Computed values

DFT (PBEsol) predicts that Zn$_2$Cd$_2$MgSe$_5$ (I-4m2) has an elastic Debye temperature of 221.0 K.
PET-MAD-S 1.6 (machine-learned potential) gives Zr2GaAl3 (R-3m) a formation energy of -0.61 eV per atom.
DFT-LDA predicts that Mg$_2$Ca$_2$AsS$_2$Cl (Imm2) has a mean electronic relative permittivity of 6.222 and a long-wavelength refractive index (mean over directions) of 2.494.
hybrid DFT (HSE06) predicts that Zr$_3$B$_4$ (Immm) (cell parameters taken from Ti$_3$B$_4$) has a density of states within about 0.2 eV of the Fermi level of 0.319 states/eV per atom.
PET-OMat-S (machine-learned potential) gives PdLaP (P6$_3$/mmc) a volume of 21.2 Å³ per atom.
hybrid DFT (HSE06) gives rutile SnO2 (P42/mnm) (+3% biaxial strain in the (100) plane) a lattice constant c of 3.284 Å, a density of 6.798 g/cm³, a mean distance to the nearest neighbour of 2.059 Å, a shortest distance from O to its first shell of neighbours of 2.059 Å, a longest distance from O to its first shell of neighbours of 2.090 Å and a strain normal to the (100) plane of -3.748 %. In the lab, unstrained SnO2 (P42/mnm) shows a = 4.72, c = 3.18 Å (powder, room-temperature XRD). In the lab, unstrained SnO2 (cassiterite, P42/mnm) shows a density of 7 g/cm³ (synthetic).
hybrid DFT (HSE06) gives ZrPd2O6 (P-31m) (+1% uniaxial strain along [1-100], other dimensions held) a theoretical smallest direct gap of 2.692 eV.
LAK gives MgZrO$_3$ (magnesium zirconium trioxide) (R3c) (remark: doubtful: it includes the strain energy of another functional's geometry) a formation energy of -3.46 eV per atom.